Computed values

| Formula | Space group | Case | Functional | V/N [Å³/atom] | experiment |
|---|---|---|---|---|---|
| Ag | C2/m | (001) biaxial strain, ε = -1.2% | LDA | 16.2 | unstrained Ag (Fm-3m): volume = 16.87 Å³/atom (diffraction) |